Simulation summary

compound & space group & measured & theory & volume [Å³ per atom] \\
\hline
Cs$_{2}$HfBrCl$_{5}$ & No. 8 & - & r2SCAN & 32 \\
Bi$_{2}$Mg$_{4}$Te$_{3}$I$_{2}$ & No. 164 & - & optB86b-vdW & 31 \\
CaTl$_{5}$PbH & No. 129 & - & r²SCAN+rVV10 & 26 \\
YbInGa & No. 186 & - & BEEF-vdW & 25 \\
LiAl$_{2}$ & No. 227 & - & r2SCAN & 18 \\
Li5BiO5 & C2/m & Li5BiO5 (Cm): volume = 10.52 Å³/atom (diffraction) & HSE06 & 10 \\
Cs2Y2W3O13 & P63/mmc & - & r2SCAN & 21 \\
1T'-TaTe$_{2}$ & No. 12 & volume = 26.32 Å³/atom (diffraction) & optB86b-vdW & 26 \\
NbBe$_{2}$B$_{2}$ & No. 127 & - & r2SCAN & 9 \\
La$_{3}$MgAlS$_{7}$ & No. 173 & - & r2SCAN & 23 \\
Li$_{2}$ZnF$_{4}$ & No. 148 & - & r2SCAN & 13 \\
PdGe2Se2S2 & P2/m & - & r²SCAN+rVV10 & 23 \\